Simulation summary

compound & space group & case & functional & remark & result & measured \\
\hline
Fe5NiSi2 & P-4m2 & - & AM05 & - & density of states within about 0.2 eV of the Fermi level 0.634 states/eV per atom; spin polarisation near the Fermi level -0.92 %; largest spin moment on one atom 2.535 μB & - \\
intermetallic AuAg₆ & R3̄m, No. 166 & under 10 GPa pressure & AM05 & - & calculated band gap 0.00 eV & - \\
intermetallic HfZr₂Mg₃ & I4/mmm, No. 139 & ε_biax = -3% in the (110) plane, all other strains zero & GGA-PBEsol & - & density of states within about 0.4 eV of the Fermi level 0.684 states/eV per atom; energy relative to the unstrained cell 20.25 meV/atom; mean in-plane stress, positive in tension -5.521 GPa & - \\
hafnium nickel carbide HfNiC₂ & P4/nmm, No. 129 & - & rev-vdW-DF2 & - & volume 10.0 Å³/atom & - \\
NiAs-type aluminium arsenide & - & -2% uniaxial deformation along [0001] & GFN1-xTB (tight binding) & doubtful: it relaxed to a cell whose proportions differ from the given one's by over 8% & energy relative to the unstrained cell 2.446 meV/atom; uniaxial stress, positive in tension -3.016 GPa & - \\
intermetallic CrRu₃ & Imm2, No. 44 & - & mBEEF & - & volume 12.8 Å³/atom & - \\
Mg7In & P-6m2 & - & LDA & - & formation energy -0.05 eV/atom & - \\
tetragonal YNbO4 & I41/a & at 6 GPa & r²SCAN & - & volume 11.9 Å³/atom & YNbO4 (C2/c) at ambient pressure: volume = 12.36 Å³/atom (diffraction) \\
D88 Ge₃Mn₅ & - & - & GGA-PBEsol & - & volume 13.0 Å³/atom & - \\
MgHgGe2P4 & I-4 & +2.4% uniaxial strain along [001], other dimensions held & HSE & - & mean distance to the nearest neighbour 2.401 Å; shortest distance from P to its first shell of neighbours 2.348 Å; longest distance from P to its first shell of neighbours 2.577 Å & - \\
AuBr₃FFe & P1, No. 1 & - & rev-vdW-DF2 & - & largest spin moment on one atom 3.679 μB & - \\
L12 lanthanum tristannide & - & - & r²SCAN & - & bulk modulus 60 GPa & bulk modulus = 51.5 GPa (295 K, from elastic constants of the neutron phonon dispersion) \\